## TlBiTe2 (space group R-3m, #166)
B3LYP results
calculated minimum direct band gap: 1.34 eV

## cervantite (SbO2)
HSE06+D3 results
calculated minimum direct band gap: 3.50 eV
experimental value: band gap 3.26 eV (powder, UV-vis absorption at room temperature)

## rhombohedral B4C (space group R-3m), on the r2SCAN structure
DFT-HSE06 results
calculated minimum direct band gap: 2.55 eV
experimental value: band gap 2.09 eV (optical measurements)

## Ba6BiB3S12 (space group P21/c, #14), structure from r2SCAN with the rVV10 vdW correction
mTASK results
calculated minimum direct band gap: 3.86 eV

## CsSmCdSe3 (space group Cmcm, #63)
r2SCAN+D4 results
remark: 4f levels left out
calculated minimum direct band gap: 2.60 eV
experimental value: band gap 2.45 eV (single crystal, (001) face)

## Ba4Ru3O10 (space group Cmce)
PBE+D3 results
calculated minimum direct band gap: 0.16 eV

## SnP2S6 (space group R3), on the r2SCAN+rVV10 structure
DD-RSH-CAM with spin-orbit coupling results
calculated minimum direct band gap: 2.83 eV

## paraelectric SbSI (space group Pnma, #62), structure from r2SCAN with the rVV10 vdW correction
B3LYP results
remark: it relaxed far from the starting structure
calculated minimum direct band gap: 2.78 eV
experimental value: smallest direct gap 1.88 eV (paraelectric, along c, 298 K, E parallel to c, absorption edge)

## zircon-type ScPO4
r2SCAN0 results
calculated minimum direct band gap: 8.22 eV

## BaAl4Se7 (space group Pc, #7)
DFT-HSE06 results
calculated minimum direct band gap: 3.50 eV

## CsVO3 (space group Pbcm, #57)
B3LYP results
remark: it relaxed far from the starting structure
calculated minimum direct band gap: 4.82 eV

## calcite-type ZnCO3
DFT-HSE06 results
calculated minimum direct band gap: 6.81 eV

## cassiterite (SnO2)
r2SCAN0 results
calculated minimum direct band gap: 4.37 eV
experimental value: band gap 3.64 eV

## AsI3 (space group R-3, #148), structure from r2SCAN with the rVV10 vdW correction
CAM-B3LYP results
calculated minimum direct band gap: 5.41 eV

## ErFeO3 orthoferrite
r2SCAN0 results
remark: 4f levels left out
calculated minimum direct band gap: 5.16 eV
experimental value: ErFeO3 (Pnma): band gap 2.1 eV (nanostructure)

## m-Li2ZrO3
DFT-HSE06 results
calculated minimum direct band gap: 5.60 eV
experimental value: smallest direct gap 5.5 eV (powder, UV-vis diffuse reflectance)

## EuSe2 (space group I4/mcm)
B3LYP results
calculated minimum direct band gap: 1.88 eV

## vacancy-ordered layered perovskite Cs3Bi2Br9, structure from r2SCAN with the rVV10 vdW correction
G0W0@r2SCAN results
calculated minimum direct band gap: 4.12 eV
experimental value: band gap 2.5 eV

## Li2PbGeS4 (space group I-42m, #121)
r2SCAN+rVV10 results
calculated minimum direct band gap: 2.68 eV

## Rb2AgVS4 (space group Fddd, #70), structure from r2SCAN with the rVV10 vdW correction
DD-RSH-CAM with spin-orbit coupling results
calculated minimum direct band gap: 3.67 eV

## bismite (Bi2O3), r2SCAN-optimized structure
an optimally tuned hybrid with spin-orbit coupling results
calculated minimum direct band gap: 3.43 eV
experimental value: Bi2O3 (β, tetragonal, P-421c): band gap 2.58 eV

## NaInO2 (space group R-3m, #166)
HSEsol results
calculated minimum direct band gap: 3.74 eV
experimental value: band gap 3.9 eV (rhombohedral delafossite, powder, diffuse reflectance spectroscopy)

## Cs4Ge(P2Se6)2 (space group Pca21, #29)
r2SCAN+D3 results
calculated minimum direct band gap: 1.63 eV

## Cs2AgBiCl6 double perovskite, structure from r2SCAN with the rVV10 vdW correction
r2SCAN0 results
calculated minimum direct band gap: 4.81 eV

## monazite SmPO4
DFT-HSE06 results
remark: 4f levels left out
calculated minimum direct band gap: 7.64 eV

## brownmillerite Sr2Co2O5 (space group Ima2, #46)
r2SCAN+rVV10 results
calculated minimum direct band gap: 0.64 eV

## orthorhombic I, structure from r2SCAN with the rVV10 vdW correction
G0W0@HSE06 results
calculated minimum direct band gap: 2.55 eV
experimental value: band gap 1.3 eV

## Cs2AgF4 (space group Cmce)
HSE06+D3 results
calculated minimum direct band gap: 3.12 eV

## NaV2O5 (space group Pmmn)
r2SCAN0 results
calculated minimum direct band gap: 2.43 eV
experimental value: optical gap 0.9 eV (single crystal, 300 K, ellipsometry)

## chalcopyrite CdGeP2, r2SCAN-optimized structure
G0W0@r2SCAN, plus r2SCAN's shift by spin-orbit coupling results
calculated minimum direct band gap: 1.64 eV
experimental value: band gap 1.72 eV (chalcopyrite, 300 K, direct, undoped)

## zinc-blende BP (space group F-43m, #216)
PBE0 results
calculated minimum direct band gap: 5.02 eV
experimental value: BP (F-43m): smallest direct gap 4.25 eV (film, photo- and electroreflectance)

## tetragonal KHF2
LAK results
calculated minimum direct band gap: 7.86 eV